DFT-PBE predicts that rhombohedral sodium bismuth sulfide (space group R-3m) (+2% uniaxial strain along [11-20]) has an energy relative to the unstrained cell of 2.120 meV/atom and a uniaxial stress, positive in tension of 1.383 GPa.
DFT (r2SCAN) predicts that zinc-blende gallium antimonide (space group F-43m) (-0.8% uniaxial strain along [001]) has a volume of 28.8 Å³ per atom.
DFT (LDA) predicts that cubic antimony (space group Pm-3m) (at 6 GPa) has a density of states within about 0.2 eV of the Fermi level of 0.445 states/eV per atom and a mean Fermi velocity of 16.23 10⁵ m/s.
DFT-PBEsol predicts that tetragonal TiSnPb2O6 (space group P4/mmm) has a theoretical band gap of 1.80 eV.
AM05 predicts that cubic NiTi2 (space group Fd-3m) (at 6 GPa) (remark: doubtful: the average over energy may be far from the value at the Fermi level itself, and can even change the other way) has a density of states within about 0.4 eV of the Fermi level of 1.442 states/eV per atom.
DFT (LDA) predicts that HfSnO4 (space group R-3m) has a theoretical smallest direct gap of 2.436 eV.
DFT (r2SCAN) predicts that AgSnF6 (space group P-1) has a density of states within about 0.2 eV of the Fermi level of 0.595 states/eV per atom.
DFT (LDA) gives Mg2ZnO3 (space group P-3m1) (-2% biaxial strain in the (0001) plane) (remark: without LO-TO splitting) a highest zone-center phonon of 658 cm⁻¹.
DFT-PBEsol gives GaAl2N3 (space group C222) (+3% biaxial strain in the (100) plane) a hole mass (harmonic mean over directions) of 0.549 m_e, an energy relative to the unstrained cell of 14.63 meV/atom and a mean in-plane stress, positive in tension of 7.055 GPa.
AM05 predicts that tetragonal La2MgSiO6 (space group P4/mmm) has a volume of 11.0 Å³ per atom.
GFN1-xTB (tight binding) gives orthorhombic Ga2InP3 (space group Imm2) a volume of 23.4 Å³ per atom.
DFT-PBEsol gives tetragonal PdIr2 (space group I4/mmm) (-1.6% biaxial strain in the (001) plane) (remark: doubtful) an energy relative to the unstrained cell of 11.57 meV/atom.
PET-OMat-S (machine-learned potential) gives LaYAu2Bi4 (space group P4mm) (remark: without LO-TO splitting) a highest zone-center phonon of 118 cm⁻¹.
optB88-vdW predicts that cubic palladium (space group Fm-3m) has a theoretical band gap of 0.00 eV. As measured, it has a band gap of 0 eV (a metal, no gap).
DFT (LDA) predicts that chalcopyrite silver thiogallate (space group I-42d) has a volume of 20.6 Å³ per atom. In the lab, AgGaS2 (I-42d) shows a volume of 21.30 Å³/atom (diffraction).
DFT-PBE predicts that orthorhombic BiSnMn (space group Fmmm) has a density of states within about 0.2 eV of the Fermi level of 0.618 states/eV per atom, a spin polarisation near the Fermi level of -20.19 % and a largest spin moment on one atom of 3.209 μB.
MACE-MPA-0 (machine-learned potential) predicts that RuIrCu6Al8 (space group Cmmm) (+0.5% uniaxial strain along [100]) has a volume of 13.3 Å³ per atom.
PET-MAD-S 1.6 (machine-learned potential) gives trigonal InAlAsBi (space group P3m1) a volume of 30.3 Å³ per atom.
SevenNet-l3i5 (machine-learned potential) gives cubic TiSnSr2O6 (space group Fm-3m) a volume of 13.1 Å³ per atom.
PET-OMAD-S (machine-learned potential) predicts that trigonal silicon dicarbide (space group P-3m1) (-1% biaxial strain in the (0001) plane) has a lowest optical phonon at the zone centre (negative if imaginary) of 188.2 cm⁻¹.
DFT-PBEsol predicts that rhombohedral ordered Zr0.25Ti0.75N (space group R-3m) (remark: doubtful: it includes the strain energy of another functional's geometry) has a formation energy of -1.92 eV per atom.
DFT-PBEsol gives monoclinic ordered Ga0.5In0.5As0.5Sb0.5 (space group C2/m) (at 4 GPa) a volume of 21.3 Å³ per atom.
DFT-PBEsol gives TaSbV2O10 (space group P4) (-1.6% biaxial strain in the (001) plane) a lattice constant a of 6.625 Å, a lattice constant c of 3.926 Å, a density of 5.440 g/cm³, a mean distance to the nearest neighbour of 1.762 Å, a shortest distance from O to its first shell of neighbours of 1.704 Å and a longest distance from O to its first shell of neighbours of 2.089 Å.
DFT-PBE gives Zn5S4Se (space group Immm) a volume of 17.2 Å³ per atom.